DFT results

Crystal, Space group, Case, expt., Method, Result
tetragonal AgCa2Ni4P3, "P-4m2, no. 115", -, -, HSE06, formation energy per atom -0.63 eV atom⁻¹
trigonal C4SiTa2Ti, "P3m1, no. 156", ordered P3m1 structure with 30% unlike-atom pairs, -, HSEsol, calculated bandgap energy 0.00 eV
rhombohedral Au3Ca2Ga, "R-3m, no. 166", -, -, PBEsol, density of states N(E) averaged over approximately E_F ± 0.2 eV 0.496 states/eV per atom; arithmetic mean of the Voigt and Reuss shear moduli 29.88 GPa; Young's modulus (Voigt–Reuss–Hill average) 80.40 GPa; C11 126.2 GPa; C12 68.58 GPa; C13 62.67 GPa
monoclinic C6H7NO3, "P2_1/m, no. 11", -, "volume = 9.54 Å³/atom (200 K, diffraction)", r2SCAN+rVV10, mean atomic volume 8.9 Å^3/atom